Simulation summary

Formula, Space group, Method, K0 [GPa], observed
Ti5Sn2, R-3m, r2SCAN meta-GGA, 106, -
γ-CuTi-type ZrAg, -, r2SCAN meta-GGA, 115, -
tetragonal CaPd4Si3, P4/mmm, r2SCAN meta-GGA, 134, -
orthorhombic LiCaN, Pnma, r2SCAN meta-GGA, 75, -
rhombohedral YCu4P2, R-3m, r2SCAN meta-GGA, 125, -
alpha-BiB3O6, -, r2SCAN meta-GGA, 52, bulk modulus = 38 GPa (high-pressure powder XRD)
rhombohedral InSbTe2, R3m, r²SCAN+rVV10, 26, -
triclinic Li4Bi2O5, P-1, r2SCAN meta-GGA, 56, -
hexagonal YAgSn, P63mc, r2SCAN meta-GGA, 78, -
monoclinic FeIn3Ti2O10, P21, r²SCAN+U, 195, -
monoclinic CaMn4O8, P21/c, r²SCAN+U, 123, -
K2PdP2, Cmcm, r²SCAN+rVV10, 28, -
HfZrTi2As2, I4mm, r2SCAN meta-GGA, 148, -
1T'-TaTe2, -, r²SCAN+rVV10, 41, -
La3SnS6, Cm, r²SCAN+rVV10, 60, -
alpha-Hf2O(PO4)2, -, r2SCAN meta-GGA, 92, -